DFT results

PbSnSe2 (R-3m, no. 166), (11-20) surface plane, 4.3-Å-thick slab by optB88-vdW => calculated band gap 1.31 eV
Ge2WCrTe6 (R3, no. 146) by DFT (LDA) => calculated band gap 0.00 eV
RuIrCo3 (I4mm, no. 107) by DFT-PBE => calculated band gap 0.00 eV
orthorhombic GeSe, isolated sheet, 3-layer-thick film by DFT-HSE06 => calculated band gap 1.41 eV [lab value: GeSe (Pnma): band gap = 1.26 eV (nanostructure, 4 layers, diffuse reflectance)]
monoclinic Cr5Te8 (C2/m) by DFT-HSE06 => calculated band gap 0.00 eV
W4Co4B2AsP (Pm, no. 6) by DFT (LDA) => calculated band gap 0.00 eV
FeCo3 (Pmmm, no. 47), (110) surface plane, 4.0-Å-thick slab by DFT-PBEsol => calculated band gap 0.00 eV
In2GaP3 (I-4m2, no. 119) by WC => calculated band gap 0.77 eV
1H-CaAlSi, (11-20) surface plane, 6.3-Å-thick slab by DFT-PBEsol => calculated band gap 0.00 eV [lab value: bulk CaAlSi (P-6m2): band gap = 0 eV (a metal, no gap)]
SiO2, (110) film, about 12 Å thick, with Se for the outermost O by PBE0@PBE => calculated band gap 4.52 eV
half-Heusler ZrCoBi, (110) surface plane, 4.4-Å-thick slab by HSE03 => calculated band gap 0.56 eV
InTiF4 (P-43m, no. 215), (110) surface plane, 7.3-Å-thick slab by DFT-PBEsol (remark: doubtful: the gap is so narrow that the bands may be crossed or inverted) => calculated band gap 0.07 eV
Bi2Te2Se (R-3m, no. 166), isolated sheet, 1L nanosheet by DFT (LDA) => calculated band gap 0.80 eV [lab value: bulk Bi2Te2Se (R-3m): band gap = 0.3 eV]
zinc-blende AlAs (F-43m) by PW91 => calculated band gap 1.51 eV [lab value: band gap = 2.16 eV (approximate)]
MoGeC2 (P3m1, no. 156), (11-20) surface plane, 8.0-Å-thick slab by DFT-PBEsol => calculated band gap 0.00 eV
Al6P3Sb2As (C2), (100) surface, 6.1 Å film by GLLB-SC => calculated band gap 1.22 eV
chalcopyrite CuInTe2 by PBE+D3(BJ) => calculated band gap 0.00 eV [lab value: band gap = 0.96 eV (chalcopyrite, 300 K)]
NbC, film, in (001) orientation,, ~11 Å thick, outermost Nb replaced by Mo by WC => calculated band gap 0.00 eV
LiPd2Sn (Fm-3m) by DFT-PBEsol => calculated band gap 0.00 eV
SrSn3 (Pm-3m, no. 221) by DFT-PBEsol => calculated band gap 0.00 eV
SnSSe (P3m1, no. 156), isolated sheet, 3-layer-thick film by HSE06@PBE => calculated band gap 1.33 eV [lab value: SnSSe (alloy, P-3m1): band gap = 1.59 eV (nanostructure, diffuse reflectance)]
B2 WMo, (110) surface plane, 17.8-Å-thick slab by DFT-PBEsol => calculated band gap 0.00 eV
CaF2-type PtAl2, (311) surface plane, 10.7-Å-thick slab by DFT-PBEsol => calculated band gap 0.00 eV [lab value: bulk PtAl2 (Fm-3m): band gap = 0 eV (a metal, no gap)]
MgGeSi2O6 (R3, no. 146) by HSE06@PBE => calculated band gap 4.16 eV